When Pb3Si [P3m1, No. 156] is calculated with DFT (r2SCAN) (remark: doubtful), the average vF is 4.175 10⁵ m/s.
When RuTiO4 [Pmn21, No. 31] (-1.5% uniaxial strain along [001]) is calculated with DFT (PBEsol), the V/N is 10.3 Å^3/atom.
We ran DFT (r2SCAN) on ordered Ge0.3125Si0.6875 [Pm, No. 6] (+0.5% biaxial strain in the (001) plane) and found that its V/N is 21.0 Å^3/atom.
When epsilon-Ti2N [P42/mnm, No. 136] (+0.5% biaxial strain in the (001) plane) is calculated with GFN1-xTB (tight binding), the V/N is 12.4 Å^3/atom. Experimentally, unstrained Ti2N (P42/mnm) has a volume of 12.37 Å³/atom (diffraction).
We ran DFT (PBE) on ZnSiSb2 [P3m1, No. 156] (+3.6% uniaxial strain along [0001]) and found that its V/N is 29.3 Å^3/atom.
We ran DFT (PBE) on AlSr2SbO6 [Fm-3m, No. 225] and found that its V/N is 12.2 Å^3/atom.
When GaAlIn2Lu2N6 [Pm, No. 6] (on the lattice of Sc2In2AlGaN6) is calculated with DFT (r2SCAN), the calculated smallest direct gap is 2.354 eV.
When CuRb2Cl4 [Cmce, No. 64] (+2% biaxial strain in the (001) plane) is calculated with DFT (PBEsol), the maximum local spin moment is 0.497 μ_B, the E_strain is 2.125 meV atom⁻¹ and the average in-plane stress (tensile positive) is 0.667 GPa.
When B1-MoN is calculated with r²SCAN+rVV10, the DOS within ~0.2 eV of EF is 0.800 states/eV per atom and the average vF is 6.252 10⁵ m/s.
When BN [F-43m] (-1% biaxial strain in the (001) plane) is calculated with GFN1-xTB (tight binding), the lowest zone-centre optic mode frequency (negative when imaginary) is 1019 1/cm.
When RuCoNi2Al4 [R-3m] is calculated with DFT (LDA), the net magnetic moment μ is 0.00 μB per atom.
When Fe2Co3Pt [Cmmm] is calculated with DFT (PBEsol), the V/N is 11.7 Å^3/atom.
When ordered Sn0.25Ge0.125Si0.625 [Cm, No. 8] (-1% uniaxial strain along [100]) is calculated with GFN1-xTB (tight binding), the V/N is 24.2 Å^3/atom.
We ran rev-vdW-DF2 on GeReS2Se2 [P3m1, No. 156] and found that its density ρ is 6.584 g/cc, its mean nearest-neighbour distance is 2.464 Å, its cell length a is 3.473 Å, its unit-cell edge length c is 11.61 Å and its mean bond length between the Ge site and its 6 nearest neighbours is 2.489 Å.
When VS [Fm-3m, No. 225] is calculated with DFT (LDA) (remark: not the ground state), the V/N is 13.5 Å^3/atom. In the lab, VS (P63/mmc) shows a volume of 14.21 Å³/atom (diffraction).
We ran revTPSS on TiSnMg2O6 [P4/mmm, No. 123] and found that its conduction-band effective mass is 0.28 m_0.
We ran MACE-MPA-0 (machine-learned potential) on Sn3SSe5 [P3m1, No. 156] (remark: doubtful: it includes the strain energy of another functional's geometry) and found that its E_f is -0.33 eV per atom.
We ran PET-OMat-S (machine-learned potential) on Zn2CdS3 [P63mc, No. 186] and found that its V/N is 22.1 Å^3/atom.
We ran PBE0@PBE on ZnCaO2 [P3m1, No. 156] (-1% biaxial strain in the (0001) plane) and found that its calculated smallest direct gap is 4.870 eV.
When SnMoS2Se2 [P3m1, No. 156] (on the lattice of ZrSnS2Se2) is calculated with DFT (PBEsol), the net magnetic moment μ is 0.00 μB per atom.
When ordered W5Ge0.5Si2.5 [Fmm2, No. 42] (+3.6% uniaxial strain along [010]) is calculated with DFT (PBEsol), the distance from silicon to the furthest atom in its first coordination sphere is 2.835 Å and the mean transverse strain ε_trans is -0.980 %.
We ran DFT (PBE) on TiZrBa2O6 [P4/mmm, No. 123] and found that its conduction-band effective mass is 0.58 m_0.
We ran DFT (PBEsol) on Zn4LaCe [Imm2, No. 44] (-0.75% biaxial strain in the (001) plane) and found that its cell length a is 4.515 Å, its unit-cell parameter b is 7.272 Å, its unit-cell edge length c is 7.457 Å, its density ρ is 7.332 g/cc, its mean nearest-neighbour distance is 2.747 Å and its d_min(La–first shell) is 3.078 Å.
We ran DFT (PBE) on In3Sc2YN6 [Cm, No. 8] and found that its cell length a is 17.02 Å, its unit-cell parameter b is 3.328 Å, its unit-cell edge length c is 5.761 Å, its density ρ is 6.553 g/cc, its mean nearest-neighbour distance is 2.299 Å and its conventional unit-cell parameter β is 109.4 °.
When Sc3Co2Si3 [Cmcm] (at 10 GPa) is calculated with PET-OMAD-S (machine-learned potential), the V/N is 14.1 Å^3/atom.
We ran rev-vdW-DF2 on Nb3HfS8 [P-3m1, No. 164] and found that its DOS within ~0.4 eV of EF is 0.463 states/eV per atom.
When Nb4C3Ge [P63/mmc, No. 194] is calculated with DFT (PBEsol), the DOS within ~0.4 eV of EF is 0.408 states/eV per atom.
We ran DFT (PBE) on argutite (GeO2) (+1.6% biaxial strain in the (001) plane) and found that its cell length a is 4.558 Å, its unit-cell edge length c is 2.882 Å, its density ρ is 5.804 g/cc, its mean nearest-neighbour distance is 1.897 Å, its d_min(O–first shell) is 1.897 Å and its distance from oxygen to the furthest atom in its first coordination sphere is 1.989 Å. In experiments on unstrained GeO2 (argutite (tetragonal), P42/mnm), a = 4.395, c = 2.852 Å. In experiments on unstrained GeO2 (α, tetragonal, P42/mnm), the density is 6.239 g/cm³ (293 K).
We ran DFT (r2SCAN) on Fe3V4LiO12 [R-3, No. 148] and found that its maximum local spin moment is 3.570 μ_B.
When CdI2-type SnSe2 (+2.4% biaxial strain in the (0001) plane, other dimensions held) is calculated with PET-OMAD-S+D3(BJ) (machine-learned potential), the lowest zone-centre optic mode frequency (negative when imaginary) is 139.7 1/cm.
We ran DFT (PBEsol) on Cs2HgGeBr6 [P4/mmm] (-1% biaxial strain in the (001) plane) and found that its DOS within ~0.4 eV of EF is 0.074 states/eV per atom, its E_strain is 1.227 meV atom⁻¹ and its average in-plane stress (tensile positive) is -0.607 GPa.
We ran PET-MAD-S 1.6 (machine-learned potential) on ordered HgS0.5Se0.5 [P3m1, No. 156] (-1.2% biaxial strain in the (0001) plane) (remark: without LO-TO splitting) and found that its maximum zone-center phonon frequency (no LO-TO splitting) is 247 1/cm.